Computed values

Crystal  Space group  System  Theory  Remark  Result  measured
GaAlAs2  P3m1  -  PBE+D3  -  calculated minimum direct energy gap 0.700 eV  -
gamma-TiCu  P4/nmm  -  DFT-r2SCAN  without LO-TO splitting  maximum zone-center phonon frequency (no LO-TO splitting) 312 1/cm  -
SiGa  I-4m2  -  PBEsol+SOC  -  density of electronic states g(E) within roughly 0.2 eV on either side of the Fermi level 0.450 states/eV per atom; ⟨vF⟩ 11.25 10⁵ m/s  -
La2FeAlO6  R-3  -  DFT-PBEsol  -  highest spin moment of any atom 3.919 μB  -
Sc2InGaO6  P-3m1  (0001) plane strained biaxially by -1%  DFT-PBEsol  without LO-TO splitting  maximum zone-center phonon frequency (no LO-TO splitting) 689 1/cm  -
tetrataenite (NiFe)  -  -  DFT-PBEsol  -  density of electronic states g(E) within roughly 0.2 eV on either side of the Fermi level 0.640 states/eV per atom; ⟨vF⟩ 4.585 10⁵ m/s; degree of spin polarisation around EF -30.36 %; highest spin moment of any atom 2.533 μB; ΔE relative to the CuPt-type structure -69.30 meV per atom  NiFe (alloy, Fm-3m): ordered moment 2.6 μB (for Fe, neutron diffuse scattering)
In2GaN3  Cm  +2.4% uniaxial strain along [001], other dimensions held  DFT-PBE  -  average nearest-neighbor distance 2.073 Å; d_min(Ga–first shell) 1.981 Å; longest Ga–X distance (X = first-shell neighbor) 2.059 Å  -
Ag3AsSe3  R3c  -  SCAN  -  V/N 24 A^3/atom  volume 23.06 Å³/atom (diffraction)
AlBN2  P3m1  -  DFT (LDA)  -  V/N 8 A^3/atom  -
Mg2PdZn  P4/mmm  -3% uniaxial strain along [110], other dimensions held  DFT-PBE  -  softest optical mode frequency at q = 0 (negative if unstable) 125.7 1/cm  -
Sn3Pb3SeS2Te3  Cm  -  rVV10  -  calculated bandgap 0.3 eV  -
SnSiGe2  P-4m2  -  RPBE  -  calculated bandgap 0.0 eV  -